DFT results

| Formula | Space group | Theory | Remark | K0 [GPa] | measured |
|---|---|---|---|---|---|
| AlIr2W | P4/mmm | PET-MAD-S 1.6 (machine-learned potential) | - | 235 | - |
| CoRuSc2 | P4/mmm | PET-OMat-S (machine-learned potential) | - | 123 | - |
| Ni15PtCo4 | P4/mmm | DFT-PBEsol | - | 233 | - |
| Y2GaSi2 | Immm | PET-OMAD-S (machine-learned potential) | - | 81 | - |
| Ti2VSn | P4/mmm | PET-OMat-S (machine-learned potential) | - | 115 | - |
| WPt12Cu3 | P4/mmm | DFT-PBEsol | - | 269 | - |
| Ni12PtSb3 | P4/mmm | DFT-PBEsol | - | 204 | - |
| PbGeO3 | Pm-3m | DFT-PBEsol | - | 180 | bulk modulus 196 GPa (powder, Birch-Murnaghan fit to diamond-anvil-cell P-V data) |
| Cu2SrSiS4 | I-42m | PET-OMat-S (machine-learned potential) | - | 57 | - |
| KGaS2 | Pna21 | MACE-MPA-0 (machine-learned potential) | - | 29 | - |
| Si13C | Imm2 | MACE-MPA-0 (machine-learned potential) | - | 78 | - |
| Al2Ti8C3N3 | P3m1 | DFT-PBEsol | - | 195 | - |
| V3C2 | R-3c | DFT-PBEsol | - | 278 | - |
| Zn2Cd2S3Se | Cm | DFT-HSE06 | - | 63 | - |
| Al2CuAgS4 | I-42m | DFT-PBEsol | - | 84 | - |
| HfSc3O | Cm | DFT-r2SCAN | - | 93 | - |
| Al4Pt2Ru | R-3m | PET-MAD-S 1.6 (machine-learned potential) | - | 155 | - |
| RuVTe3 | R-3 | PET-OMat-S (machine-learned potential) | - | 62 | - |
| Zn4CdMgO6 | C2/m | DFT-PBEsol | - | 163 | - |
| In2CuMn | P4/mmm | DFT-HSE06 | doubtful: it relaxed to a cell whose proportions differ from the given one's by over 8% | 61 | - |
| Fe2Co3Pt4 | C2/m | DFT-r2SCAN | - | 214 | - |
| TiNi2Si6 | P-3m1 | PET-OMat-S (machine-learned potential) | - | 128 | - |
| AlZn2Y2 | P4/mbm | DFT-PBEsol | - | 72 | - |
| Pb6S2Te3Se | Cm | DFT-PBEsol | - | 50 | - |